hybrid DFT (HSE06) predicts that MgCN2 (P63/mmc) has a calculated smallest valence-to-conduction band gap at the same k-point of 5.445 eV.
HISS gives the (11-20) surface of CaPdSeO6 (P312) (7.5 Å film) a calculated smallest valence-to-conduction band gap at the same k-point of 2.698 eV.
hybrid DFT (HSE06) predicts that the (110) facet of MgCuP (F-43m) (10.2 Å film) has a calculated smallest valence-to-conduction band gap at the same k-point of 1.100 eV.
GW (G0W0@r2SCAN) predicts that Na2LiRhH6 (Fm-3m) has a calculated smallest valence-to-conduction band gap at the same k-point of 4.863 eV.
hybrid DFT (HSE06) gives the (010) facet of ordered PbS0.2Te0.8 (C2/m) (9.0 Å film) a calculated smallest valence-to-conduction band gap at the same k-point of 1.439 eV.
GAM predicts that Ga2Al3As3Sb2 (I-4m2) has a calculated smallest valence-to-conduction band gap at the same k-point of 0.843 eV.
hybrid DFT (HSE06) predicts that the (001) facet of BaSnS3 (Pnma) (14.5 Å film) has a calculated smallest valence-to-conduction band gap at the same k-point of 1.999 eV.
HSE12s predicts that the (11-20) surface of SrMgZn2Ge2 (P-3m1) (8.6 Å film) has a calculated smallest valence-to-conduction band gap at the same k-point of 0.500 eV.
hybrid DFT (HSE06) predicts that the (111) facet of Cs2ThI6 (Fm-3m) (13.7 Å film) has a calculated smallest valence-to-conduction band gap at the same k-point of 4.163 eV.
hybrid DFT (HSE06) predicts that scheelite-type zirconium orthogermanate has a calculated smallest valence-to-conduction band gap at the same k-point of 5.994 eV.
HSEsol gives the (11-20) facet of Li4ZnN2 (R-3m) (7.2 Å film) a calculated smallest valence-to-conduction band gap at the same k-point of 2.286 eV.
DFT-LDA gives γ-CsPbI3 (Pnma) a calculated smallest valence-to-conduction band gap at the same k-point of 2.391 eV.
DFT (PBEsol) gives the (10-10) facet of CaZnO2 (P3_121) (15.7 Å film) a calculated smallest valence-to-conduction band gap at the same k-point of 2.251 eV.
DFT (r2SCAN) predicts that the (010) facet of InGaS2Se (Cm) (3.8 Å film) has a calculated smallest valence-to-conduction band gap at the same k-point of 2.796 eV.
GW (G0W0@r2SCAN) gives the (010) surface of CdZnTe2 (Pmc21) (7.7 Å film) a calculated smallest valence-to-conduction band gap at the same k-point of 3.168 eV.
DFT (PBEsol) gives the (11-20) surface of UBi2O6 (P-3m1) (3.9 Å film) a calculated smallest valence-to-conduction band gap at the same k-point of 2.197 eV.
hybrid DFT (HSE06) gives the (001) facet of CdSnO2 (P2_1/m) (15.3 Å film) a calculated smallest valence-to-conduction band gap at the same k-point of 1.985 eV.
As measured, bulk ScVO4 (I41/amd) has an optical gap of 3.49 eV (77 K, lowest band of the luminescence excitation spectrum). HISS predicts that the (101) facet of scheelite-type scandium orthovanadate (13.2 Å film) has a calculated smallest valence-to-conduction band gap at the same k-point of 5.001 eV.
hybrid DFT (HSE06) gives Ag2SnSe2Te (Cmc2_1) a calculated smallest valence-to-conduction band gap at the same k-point of 0.813 eV.
vdW-DF3-opt2 gives InSb3STe5 (Cm) a calculated smallest valence-to-conduction band gap at the same k-point of 0.512 eV.
hybrid DFT (HSE06) predicts that the (101) facet of Cu2ZnCl4 (I-42m) (9.5 Å film) has a calculated smallest valence-to-conduction band gap at the same k-point of 3.533 eV.
N12-SX gives KBaHgSb (F-43m) a calculated smallest valence-to-conduction band gap at the same k-point of 1.623 eV.
sX-LDA gives the (010) facet of Mg2Cd2S3Se (Cm) (4.1 Å film) a calculated smallest valence-to-conduction band gap at the same k-point of 3.356 eV.
HSEsol+SOC predicts that the (010) facet of LuYO4 (Cm) (7.3 Å film) has a calculated smallest valence-to-conduction band gap at the same k-point of 3.973 eV.